Calculated properties

Within PBEsol, ScGaN2 in R-3m (+1.5% uniaxial strain along [11-20]) is found to have a lattice constant c of 14.75 Å, a crystallographic density D$_x$ of 5.710 g/cm3, an average nearest-neighbor distance of 2.129 Å, a minimum first-shell coordination distance d$_{min}$ of Ga of 2.109 Å, a longest Ga bond length in the first coordination shell of 2.180 Å and an average transverse strain of -0.397 %.
Within r²SCAN, C1 Hf2 N3 Nb2 in I4/mmm, no. 139 (at 10 GPa) (remark: doubtful) is found to have a lattice constant c of 8.885 Å and a crystallographic density D$_x$ of 11.28 g/cm3.
Al2 Lu1 O6 Y1 in R32, no. 155 (+1% equibiaxial strain in (10$\bar{1}$0)) was studied in PBEsol, where its lattice constant c equals 12.68 Å.
As measured, unstrained CdCO3 (R-3c) has a = 4.92, c = 16.296 Å (X-ray powder diffraction). As measured, unstrained CdCO3 (otavite, calcite type, R-3c) has a density of 4.96 g/cm³ (specific gravity). Within PBE, calcite-type cadmium carbonate (-1.2% equibiaxial strain in (10$\bar{1}$0)) is found to have a lattice constant c of 16.43 Å, a crystallographic density D$_x$ of 4.806 g/cm3, an average nearest-neighbor distance of 1.502 Å, a minimum first-shell coordination distance d$_{min}$ of C of 1.298 Å, a longest C bond length in the first coordination shell of 1.299 Å and an out-of-plane strain ε$_⊥$ for the (10$\bar{1}$0) orientation of 1.152 %.
Al2 N7 Sc5 in R$\bar{3}$m, no. 166 (+3% [11$\bar{2}$0] uniaxial strain) was studied in PBE, where its lattice constant c equals 52.90 Å, its crystallographic density D$_x$ equals 4.131 g/cm3, its average nearest-neighbor distance equals 2.151 Å, its minimum first-shell coordination distance d$_{min}$ of Al equals 2.071 Å, its longest Al bond length in the first coordination shell equals 2.181 Å and its average transverse strain equals -0.587 %.
Within PBEsol, C1 O2 Ti2 in I$\bar{4}$m2, no. 119 (+1% [100] uniaxial strain) is found to have a lattice constant c of 11.73 Å, a crystallographic density D$_x$ of 3.684 g/cm3, an average nearest-neighbor distance of 1.875 Å, a minimum first-shell coordination distance d$_{min}$ of C of 2.034 Å, a longest C bond length in the first coordination shell of 2.037 Å and an average transverse strain of -0.576 %.
When unstrained Mn1 Rb1 Te2 (I-4m2) is measured, a = 4.539, c = 15.055 Å (single crystal, single-crystal X-ray diffraction). Within PBE, Mn1 Rb1 Te2 in I$\bar{4}$m2, no. 119 (+3% equibiaxial strain in (100)) is found to have a lattice constant c of 15.25 Å, a crystallographic density D$_x$ of 4.490 g/cm3, an average nearest-neighbor distance of 2.951 Å, a minimum first-shell coordination distance d$_{min}$ of Te of 2.645 Å, a longest Te bond length in the first coordination shell of 2.663 Å and an out-of-plane strain ε$_⊥$ for the (100) orientation of -2.273 %.
In experiments on unstrained ScB2 (P6/mmm), a = 3.15, c = 3.52 Å (diffraction) and the density is 3.65 g/cm³. AlB2-type scandium diboride (-1% [11$\bar{2}$0] uniaxial strain) was studied in PBEsol, where its lattice constant c equals 3.490 Å, its crystallographic density D$_x$ equals 3.778 g/cm3, its average nearest-neighbor distance equals 2.028 Å, its minimum first-shell coordination distance d$_{min}$ of Sc equals 2.501 Å, its longest Sc bond length in the first coordination shell equals 2.511 Å and its average transverse strain equals 0.112 %.